RuWO4 (space group P2/c) was studied in r2SCAN+rVV10, where its average volume per atom equals 10.7 Å³/atom.

Er2Y2Fe2NiCuC4 (space group P-4m2) was studied in r2SCAN (remark: 4f moments left out), where its largest atomic magnetic moment equals 1.87 μB, its μ_0M_s equals 0.00 T, its absolute DOS spin polarization at EF equals 0.00 % and its ferromagnetic stabilization energy relative to the lowest competing magnetic order equals -34 meV per magnetic atom.

NbMnAuSnSi (space group C2/m) was studied in r2SCAN, where its density equals 9.22 g/cm3, its ΔE vs. competing phases equals 62 meV per atom, its cohesive energy equals 4.56 eV atom⁻¹ and its density of states at the Fermi level equals 0.36 per eV per atom.

The (110) surface of Ni2TiO4 (space group Fd-3m) was studied in r2SCAN+U, where its surface energy γ equals 1.69 J/m2.

Ni2Si (space group P-62m) was studied in r2SCAN, where its average volume per atom equals 10.7 Å³/atom. As measured, Ni2Si (P63/mmc) has a volume of 10.22 Å³/atom (diffraction).

CaIrO4 (space group C2/c) was studied in r2SCAN, where its density equals 6.95 g/cm3, its ΔE vs. competing phases equals 88 meV per atom and its cohesive energy equals 4.99 eV atom⁻¹.

Fe2GeO5 (space group Cc) was studied in r2SCAN, where its largest atomic magnetic moment equals 3.85 μB, its μ_0M_s equals 0.00 T and its ferromagnetic stabilization energy relative to the lowest competing magnetic order equals -186.4 meV per magnetic atom.

Within r2SCAN, Li8TiAl7Si8 (space group F-43m) is found to have a bulk modulus K of 67 GPa.

FePd2 (space group Pnma) was studied in PBEsol, where its theoretical VBM–CBM gap equals 0.00 eV.

Within PBEsol+DMFT at 600 K with a fixed double counting, TcFe2B (space group Cmcm) (double counting: fixed, bands: pbesol, kelvin: 600) is found to have a minimum of the magnetic-ion character at the VBM and at the CBM (DMFT, 0 if gapless or if the gap is set by a wide band) of 0.00 %.

A (111)-oriented surface of Sr2DyOsO6 (space group C2/m) was studied in r2SCAN, where its surface energy γ equals 1.35 J/m2.

Within HSE06, BeGaAsTe (space group R3m) (spin-restricted) is found to have an average volume per atom of 22.9 Å³/atom.

SrMnGe (space group P4/mmm) was studied in r2SCAN, where its largest atomic magnetic moment equals 3.89 μB, its μ_0M_s equals 0.00 T, its absolute DOS spin polarization at EF equals 0.00 % and its ferromagnetic stabilization energy relative to the lowest competing magnetic order equals -199.9 meV per magnetic atom. Experiment gives SrMnGe (P4/nmm) an ordered moment of 3.29 μB (powder, for Mn, neutron diffraction).

MnRhZrO5 (space group P21/c) was studied in r2SCAN+U, where its formation energy per atom equals -2.36 eV atom⁻¹.

Within r2SCAN, ReMnGe2 (space group P21) is found to have a magnetization M of 0.00 μB/atom.

Within r2SCAN, a (10-11)-oriented surface of Fe2IrPd (space group R-3m) is found to have a work function of 4.72 eV.